Computed values

HSE06 hybrid DFT gives magnesite (magnesium carbonate) [R-3c] a calculated E_g (direct) of 7.636 eV.

mBJ gives SnSiO4 [I41md] (+0.5% [001] uniaxial strain) a calculated E_g (direct) of 3.761 eV.

GW (G0W0 from PBEsol) gives Mg2SnGeO6 [R3] a calculated E_g (direct) of 5.046 eV.

HSE06@PBE predicts that a nanosheet of In2TeSe (+2% in-plane biaxial strain) has a calculated E_g (direct) of 1.558 eV.

GGA-PBE predicts that KLaBiTaO6 [P4mm] has a calculated E_g (direct) of 1.703 eV.

GW (G0W0 from PBE) predicts that Al2PSb [P-4m2] (+2.4% uniaxial strain along [100]) has a calculated E_g (direct) of 1.087 eV.

HSE06@PBE gives GeSiO4 [P2] a calculated E_g (direct) of 6.428 eV.

vdW-DF-C09 gives wurtzite SiGe (-3% [11-20] uniaxial strain) a calculated E_g (direct) of 0.405 eV.

HSE06@PBE predicts that CdZnTe2 [Cm] (+3% biaxial strain in the (001) plane) has a calculated E_g (direct) of 1.429 eV.

GGA-PBE predicts that HfZr2TiO8 [I-4] has a calculated E_g (direct) of 3.545 eV.

GGA-PBEsol gives Sc2GaN3 [I4/mmm] (fixed Sc2InN3 cell) a calculated E_g (direct) of 0.535 eV.

PBE+D3(BJ) gives CaF2 [Fm-3m] a calculated E_g (direct) of 7.676 eV. Measurements on it find a smallest direct gap of 12.1 eV (far-UV reflectance).

PBE+D3(BJ) predicts that GeSi2O6 [C2] (-2.4% [100] uniaxial strain) has a calculated E_g (direct) of 4.795 eV.

PBE+D3(BJ) gives cuprous chloride [I41/amd] a calculated E_g (direct) of 1.417 eV. When CuCl (F-43m) is measured, the band gap is 3.4 eV (direct).

GW (G0W0 from PBE) gives HfPtS2Se2 [P2/m] (strained +3.38% in shear between [001] and [010]) a calculated E_g (direct) of 1.308 eV.

HSE06+D3(BJ) gives monoclinic hafnium dioxide (+2.4% [010] uniaxial strain) a calculated E_g (direct) of 5.742 eV. When unstrained HfO2 (monoclinic, P21/c) is measured, the smallest direct gap is 5.61 eV (powder, 300 K, diffuse reflectance).

HSE06 hybrid DFT gives cadmium tetraphosphide [P21/c] a calculated E_g (direct) of 1.207 eV. As measured, it has a band gap of 0.91 eV.

vdW-DF-cx predicts that Pb2TiSnO6 [Pmm2] has a calculated E_g (direct) of 1.706 eV.

PBE0@PBE predicts that HfGeO4 [P-4m2] has a calculated E_g (direct) of 3.142 eV.

HSE06@PBE predicts that MgCdSn2O6 [R3] (at 10 GPa) has a calculated E_g (direct) of 3.753 eV.

r2SCAN meta-GGA gives a sheet of CdSn3O4 a calculated E_g (direct) of 1.725 eV.

HSE06@PBE gives magnesium metagermanate ilmenite a calculated E_g (direct) of 5.450 eV. In experiments on MgGeO3 (Pbca), the optical gap is 5.68 eV (polycrystal, 295 K, diffuse reflectance).

PBE+D3 gives Li2CdZnP2 [R3m] (-4.5% [1-100] uniaxial strain) a calculated E_g (direct) of 0.754 eV.

PBE0 gives SrCa2F6 [I4/mmm] (-1% (001) biaxial strain) a calculated E_g (direct) of 9.905 eV.

GW (G0W0 from PBEsol) predicts that 3R-tungsten disulphide [R3m] (-3.6% (0001) biaxial strain) has a calculated E_g (direct) of 2.620 eV. As measured, unstrained WS2 (3R, R3m) has a smallest direct gap of 2.06 eV (77 K, A exciton transition energy, exciton binding not added).

HSE06@PBE gives In2SeS [P-6m2] (-0.8% (0001) biaxial strain) a calculated E_g (direct) of 1.350 eV.

GFN1-xTB (tight binding) gives ZrMoS5 [Pm] (at 6 GPa) (remark: doubtful: the gap is so narrow that the bands may be crossed or inverted) a calculated E_g (direct) of 0.363 eV.

GW (G0W0 from PBEsol) predicts that H2HfMoO6 [R-3] has a calculated E_g (direct) of 2.946 eV.

HSE06@PBE predicts that LiAgGeO3 [Pmm2] (-1% [001] uniaxial strain) has a calculated E_g (direct) of 2.555 eV.

HSE06@PBE gives In2AlAs3 [Imm2] a calculated E_g (direct) of 1.028 eV.

PBE0@PBE predicts that BaSrP4O12 [P2/m] has a calculated E_g (direct) of 7.907 eV.

rev-vdW-DF2 predicts that 2H-molybdenum(IV) sulfide [P63/mmc] (at 1 GPa) has a calculated E_g (direct) of 1.687 eV.